rVV10 gives C3GeNb3Sn [Pmm2, no. 25] an average volume per atom of 17.5 Å3/atom. HSE06 predicts that manganese thiochromite (MnCr2S4) [P-1, no. 2] (remark: doubtful) has an average volume per atom of 17.8 Å3/atom. In the lab, MnCr2S4 (Fd-3m) shows a volume of 18.45 Å³/atom (diffraction). r²SCAN predicts that Cs2RbIrH6 [Fm-3m] has an average volume per atom of 17.9 Å3/atom. MACE-MPA-0 (machine-learned potential) predicts that C2HfN2Nb3 [P3m1, no. 156] has an average volume per atom of 11.6 Å3/atom. PET-OMat-S (machine-learned potential) gives Pb3SeSnTe3 [P4/mmm, no. 123] (+3% biaxial strain in the (001) plane) an average volume per atom of 35.3 Å3/atom. SCAN predicts that KLi2Bi [Pmmn] has an average volume per atom of 28.9 Å3/atom. r²SCAN gives IrPt [I4_1/amd, no. 141] an average volume per atom of 14.7 Å3/atom. PET-OMat-S (machine-learned potential) gives As5GaIn6P2 [R3m, no. 160] an average volume per atom of 27.9 Å3/atom. rVV10 gives Ir4MgY [F-43m, no. 216] an average volume per atom of 18.0 Å3/atom. PET-OMAD-S (machine-learned potential) predicts that C3N2Ti6 [C2/m, no. 12] has an average volume per atom of 10.5 Å3/atom. SevenNet-l3i5 (machine-learned potential) predicts that Bi2OSr4 [I4mm, no. 107] has an average volume per atom of 32.6 Å3/atom. PBEsol gives GeNi5 [C2/m, no. 12] an average volume per atom of 10.7 Å3/atom. PBEsol gives Mo6PtRh [Pm-3, no. 200] an average volume per atom of 15.1 Å3/atom. r²SCAN+D4 gives Mg2Zn3Te5 [I-4m2] (-0.75% uniaxial strain along [110]) an average volume per atom of 30.2 Å3/atom. HSE06 predicts that ordered InAs0.8Sb0.2 [R3m, no. 160] has an average volume per atom of 29.8 Å3/atom. SCAN+rVV10 gives β-vanadia (+2.4% biaxial strain in the (001) plane) an average volume per atom of 11.4 Å3/atom. Measurements on unstrained V2O5 (Pmmn) find a volume of 12.91 Å³/atom (diffraction). OFR2 predicts that Mg5ZnO6 [R32] (-1% biaxial strain in the (0001) plane) has an average volume per atom of 10.8 Å3/atom. r²SCAN+D3(BJ) gives Mo3S5Te [Cm, no. 8] an average volume per atom of 19.2 Å3/atom. PBEsol predicts that Mg2ThS4 [Cmmm] has an average volume per atom of 22.2 Å3/atom. r²SCAN predicts that AuCl2IKRb3 [Pm, no. 6] has an average volume per atom of 39.7 Å3/atom. PBEsol predicts that cubic AlPt3 (-2.4% biaxial strain in the (001) plane) has an average volume per atom of 14.2 Å3/atom. MACE-MPA-0 (machine-learned potential) predicts that Al2BiNaO6 [R3, no. 146] has an average volume per atom of 10.8 Å3/atom. OFR2 gives AlLiRh2 [Fm-3m, no. 225] an average volume per atom of 12.6 Å3/atom. SCAN+rVV10 gives Ir2Pt [P-3m1, no. 164] an average volume per atom of 13.9 Å3/atom. r²SCAN predicts that Ge2HfO8Si [I-4m2, no. 119] has an average volume per atom of 10.5 Å3/atom. r²SCAN predicts that Fe2Ge2Y [I4/mmm, no. 139] (remark: doubtful: it relaxed to a cell whose proportions differ from the given one's by over 8%) has an average volume per atom of 16.7 Å3/atom. r²SCAN predicts that BiNbZr [I4/mmm, no. 139] has an average volume per atom of 22.5 Å3/atom. HSE06 predicts that Al3MoW2 [P2/m, no. 10] has an average volume per atom of 15.4 Å3/atom. r²SCAN predicts that Li2O4Rb2Si [C2/m, no. 12] has an average volume per atom of 11.7 Å3/atom. PET-OMAD-S (machine-learned potential) gives Al3As3GaSb [R3m, no. 160] (-2.4% uniaxial strain along [1-100]) an average volume per atom of 23.9 Å3/atom. PET-MAD-S 1.6 (machine-learned potential) gives chalcopyrite silver gallium diselenide an average volume per atom of 24.9 Å3/atom. Measurements on it find a volume of 24.26 Å³/atom (diffraction). EAM (force field) gives AlNi7 [I4/mmm, no. 139] (+1.5% biaxial strain in the (100) plane) an average volume per atom of 11.0 Å3/atom.